NiFe2TiO6 (R3) by r2SCAN => net magnetic moment 0.8 μB per atom
tetragonal titanium dihydride by r2SCAN => volume 7 Å³ per atom [experimental value: volume 7.25 Å³/atom (diffraction)]
BeMnAlO4 (Pnma) by r²SCAN+U => largest atomic moment 3.29 μB, magnetisation 0.00 T, lead of parallel spins over the best other order -50.6 meV per magnetic atom
ThRhH5 (Pmc2_1) by r2SCAN => density 8.55 g/cm³, energy above competing phases 58 meV/atom, cohesive energy 3.69 eV/atom
LiThI4 (P-1) by r²SCAN+rVV10 => density 5.72 g/cm³, energy above competing phases 11 meV/atom, cohesive energy 3.65 eV/atom, states at Fermi level 0.13 per eV per atom
Bi2MgS4 (R-3m) by HSE06+D3 => net magnetic moment 0.0 μB per atom
CaV2O5 (Pmmn) by r²SCAN+U => density 3.69 g/cm³, energy above competing phases -19 meV/atom
Sr2Mn2O5 (Ama2) by r²SCAN+U => largest atomic moment 3.05 μB, magnetisation 0.00 T, lead of parallel spins over the best other order -150.1 meV per magnetic atom [experimental value: Sr2Mn2O5 (Pbam): ordered moment 3.44 μB (for Mn, 20 K, neutron powder diffraction)]
LaHf2TaO8 (P2) by r2SCAN => theoretical least direct gap 4.74 eV
orthorhombic yttrium cobaltite by PBE => volume 10 Å³ per atom
AgTe2I (P2_1) by r²SCAN+rVV10 => formation energy -0.1 eV per atom
Tl2HgSiTe4 (P4/nbm) by r²SCAN+rVV10 => bulk modulus 27 GPa
Sc(OH)2Br (C2/c) by r²SCAN+rVV10 => density 3.00 g/cm³, cohesive energy 4.73 eV/atom
NaSbSe2 (P41212) by diffusion Monte Carlo on cohesion (with LDA's fixed nodes, against r²SCAN+rVV10) => correction by diffusion Monte Carlo to the cohesive energy -0.16 eV per atom
RbMnMoF6 (F-43m) by PBE => density 3.90 g/cm³, energy above competing phases 59 meV/atom, cohesive energy 4.40 eV/atom
Cs2LiCrF6 (P-3m1) by r²SCAN+U => density 4.29 g/cm³, energy above competing phases -11 meV/atom
1T-tin(IV) selenide (P-3m1) by a fit to the RPA's screening (on r²SCAN's bands) => inverse range of the screening 1.22 Å⁻¹
Al3AsP2 (Cmc2_1) by r2SCAN => formation energy -0.7 eV per atom
Si7B (I-42m) by PBE => density 2.36 g/cm³, energy above competing phases 100 meV/atom, cohesive energy 4.68 eV/atom, states at Fermi level 0.28 per eV per atom
Cs2PdPb5 (Cmcm) by r²SCAN+rVV10 => net magnetic moment 0.0 μB per atom
LiSi2BO6 (C2) by r²SCAN+rVV10 => volume 10 Å³ per atom [experimental value: LiSi2BO6 (P21): volume 11.12 Å³/atom (diffraction)]
LiBiSe2 (P-3m1), compare: structure by RPBE => volume in RPBE 25.78 Å³ per atom, formation energy in RPBE -0.651 eV per atom
Cs2AgCrCl6 (P-3m1) by r²SCAN+U+rVV10 => formation energy -1.7 eV per atom
Ni3Zr4S8 (Cm) by HSE06 => theoretical least direct gap 0.65 eV
MgSnF6 (R-3) by HSE06 => theoretical band gap 7.8 eV
Ca4CdSb4 (Cmce) by r²SCAN+rVV10 => density 4.80 g/cm³, energy above competing phases 79 meV/atom, cohesive energy 3.31 eV/atom
Rb3Ba2BiI4 (P6_3/mmc) by r2SCAN => theoretical least direct gap 1.19 eV
Pd5In4 (P4/m) by r2SCAN => density 9.97 g/cm³, cohesive energy 3.81 eV/atom, states at Fermi level 0.367 per eV per atom
CaTe (Pm-3m) by r²SCAN+rVV10 => volume 30 Å³ per atom [experimental value: CaTe (Fm-3m): volume 31.93 Å³/atom (diffraction)]
Bi2Fe2Mo2O13 (P312) by r2SCAN => theoretical band gap 0.3 eV
Rb2Ag7 (P-3m1) by r2SCAN => bulk modulus 44 GPa
ThTaN3 (Pnma) by PBE => theoretical least direct gap 0.68 eV